First-principles data

Task: estimate the vdW-DF-C09 result for Co2Ag2In3Al3 (Pm) (-4.5% biaxial strain in the (001) plane).
Answer: computed electronic band gap 0.00 eV

Task: estimate the PBEsol+D3 result for ordered GaSe0.625S0.375 (P3m1).
Answer: computed electronic band gap 1.06 eV

Q: What does WC give for ordered CdSe0.25Te0.75 (P3m1)?
A: The computed electronic band gap is 0.20 eV.

Q: What does PBEsol0 give for La2TaPO8 (Cm)?
A: The computed electronic band gap is 4.73 eV.

Task: estimate the PBE0 result for In10SbP3As6 (P1) (under +4.5% shear between [001] and [100]) (remark: doubtful: the step to a band edge, which was taken from another method's bands, may not hold here).
Answer: computed electronic band gap 1.19 eV

Q: What does PBE+SOC give for HgNaAs (P4/nmm)?
A: The computed electronic band gap is 0.00 eV.

Task: estimate the GW (G0W0@LDA) result for rutile (titanium(IV) oxide).
Answer: computed electronic band gap 3.19 eV
Experiment gives it a band gap of 3.1 eV (rutile, bulk).

Q: What does HSE06@PBE give for beta-indium(II) selenide (under biaxial strain of +1.5% in the (0001) plane, other dimensions fixed)?
A: The computed electronic band gap is 0.75 eV.
Experimentally, InSe (P63/mmc) has a band gap of 1.34 eV (as the energy of the lowest free exciton, at 17 K, by optical absorption, on a single crystal).